Computed values

According to EAM (force field), tetragonal FeNiZr$_{4}$ [P4/mmm, No. 123] has a VRH shear modulus G of 44.20 GPa, a Hill-averaged Young's modulus of 118.1 GPa, a C$_{11}$ of 156.9 GPa, a C$_{12}$ of 92.44 GPa, a C$_{13}$ of 109.6 GPa and a C$_{33}$ of 144.4 GPa. At the LDA level, trigonal AlGa$_{5}$N$_{2}$P$_{4}$ [P3m1, No. 156] (-1.6% biaxial strain in the (11-20) plane) shows a calculated band gap E$_{g}$ of 0.00 eV. At the rVV10 level, V2ZrS5Te [P3m1] shows a calculated band gap E$_{g}$ of 0.00 eV. According to PBEsol, tetragonal Ag$_{2}$ClCs$_{3}$ [P4/mmm, No. 123] has a VRH shear modulus G of 7.69 GPa, a Hill-averaged Young's modulus of 19.05 GPa, a C$_{11}$ of 20.14 GPa, a C$_{12}$ of 7.03 GPa, a C$_{13}$ of 8.09 GPa and a C$_{33}$ of 23.29 GPa. According to PBEsol, tetragonal HgK$_{2}$Se$_{4}$Si [I$\bar{4}$2m, No. 121] has a B$_{0}$ of 24 GPa. At the PBEsol level, ZnHgS2 [I-42d] shows a mean atomic volume of 22.0 Å³ per atom. At the LAK level, GeSiO4 [Cmmm] (+1.5% shear strain between [001] and [100]) shows an energy difference ΔE with respect to the unstrained lattice of 1.455 meV per atom and a tangential stress of 3.556 GPa. According to r2SCAN, monoclinic As$_{3}$B$_{3}$GaSb [Cm, No. 8] has a density of 5.496 g/cm^3, a mean nearest-neighbour distance of 2.166 angstrom, a lattice constant a of 12.07 angstrom, a cell length b of 3.582 angstrom, a c-axis lattice parameter of 6.368 angstrom and an interaxial angle β in the conventional cell of 99.97 deg. According to r2SCAN+D3(BJ), half-Heusler AlGeLi has a calculated band gap E$_{g}$ of 0.27 eV. At the r2SCAN+rVV10 level, monoclinic SSeSi [C2/m, No. 12] shows a mean atomic volume of 26.2 Å³ per atom. According to r2SCAN, tetragonal CuInSc$_{2}$ [P4/mmm, No. 123] (at 1 GPa) has a lattice constant a of 3.318 angstrom, a c-axis lattice parameter of 7.063 angstrom, a density of 5.728 g/cm^3, a mean nearest-neighbour distance of 2.874 angstrom and a mean bond length between the Cu site and its 8 nearest neighbours of 2.805 angstrom. According to r2SCAN, MgTiIrGa [F-43m] (remark: doubtful) has a CBM effective mass of 1.32 mₑ. At the r2SCAN level, trigonal Al$_{2}$BiInP$_{2}$ [P3m1, No. 156] (remark: doubtful) shows a D(E) averaged from about 0.2 eV below to about 0.2 eV above E$_{F}$ of 0.342 states/eV per atom. According to MS0, trigonal HgPb$_{2}$Te$_{6}$Zn$_{3}$ [P3m1, No. 156] has a CBM effective mass of 0.55 mₑ. According to PBEsol, CsNa2TaS4 [I-42m] has a VRH shear modulus G of 8.33 GPa, a Hill-averaged Young's modulus of 22.21 GPa, a C$_{11}$ of 45.10 GPa, a C$_{12}$ of 18.85 GPa, a C$_{13}$ of 12.67 GPa and a C$_{33}$ of 28.25 GPa. According to HSE06, V4NiGa [Cmmm] has a lowest zone-center optical phonon frequency (negative if imaginary) of -83.27 cm⁻¹. According to HSE06, orthorhombic Si$_{3}$Sn [Pmma, No. 51] (-1% uniaxial strain along [001]) has a calculated band gap E$_{g}$ of 0.00 eV. At the r2SCAN level, scrutinyite (O$_{2}$Pb) shows a mean atomic volume of 13.7 Å³ per atom. Experiment gives O2Pb (Pbcn) a volume of 13.49 Å³/atom (diffraction). According to PBEsol, trigonal Au$_{2}$BaCaP$_{2}$ [P$\bar{3}$m1, No. 164] has a mean atomic volume of 22.4 Å³ per atom. At the r2SCAN level, rhombohedral C$_{4}$Ru$_{3}$W [R3m, No. 160] shows a D(E) averaged from about 0.2 eV below to about 0.2 eV above E$_{F}$ of 0.438 states/eV per atom. According to PET-MAD-S 1.6 (machine-learned potential), orthorhombic AlBrH [Immm, No. 71] has a ΔH$_{f}$ of -0.10 eV per atom. According to r2SCAN, tetragonal Al$_{2}$NiPt [P4/mmm, No. 123] (+0.8% uniaxial strain along [001]) has a mean atomic volume of 13.2 Å³ per atom. At the LDA level, monoclinic ClSbSe [C2/m, No. 12] (+3% biaxial strain in the (100) plane) (remark: without LO-TO splitting) shows a top zone-centre optical mode of 220 cm⁻¹. At the HSE06 level, tetragonal VW$_{2}$ [I4/mmm, No. 139] (+4.5% shear strain between [001] and [110]) shows a lowest zone-center optical phonon frequency (negative if imaginary) of 160.6 cm⁻¹. According to HSE06+D3(BJ), Mo3SSe4Te [Cm] (-3.6% biaxial strain in the (100) plane, other dimensions held) has a calculated band gap E$_{g}$ of 1.28 eV. According to optB88-vdW, tetragonal Al$_{2}$CoMo [P4/mmm, No. 123] (remark: not the ground state; doubtful) has a ΔH$_{f}$ of -0.21 eV per atom. At the LDA level, tetragonal AgF$_{4}$La [P4/mmm, No. 123] shows a mean atomic volume of 14.9 Å³ per atom. At the revTPSS level, tetragonal CaSr$_{2}$Zn$_{3}$ [P4/mmm, No. 123] shows a D(E) averaged from about 0.2 eV below to about 0.2 eV above E$_{F}$ of 0.675 states/eV per atom. According to HSE06, orthorhombic MnNb$_{2}$Zr [Immm, No. 71] has a lowest zone-center optical phonon frequency (negative if imaginary) of 131.0 cm⁻¹. At the vdW-DF3-opt2 level, tetragonal Al$_{2}$LaPt$_{2}$ [P4/mmm, No. 123] (on the lattice of LaPt2Zn2) shows a D(E) averaged from about 0.2 eV below to about 0.2 eV above E$_{F}$ of 0.604 states/eV per atom. At the HSE06 level, trigonal CdHg$_{2}$S$_{6}$Zn$_{3}$ [P3m1, No. 156] shows a calculated smallest direct gap of 1.283 eV. At the PBEsol level, monoclinic AsGa$_{3}$PSb [Cm, No. 8] shows a mean atomic volume of 23.6 Å³ per atom.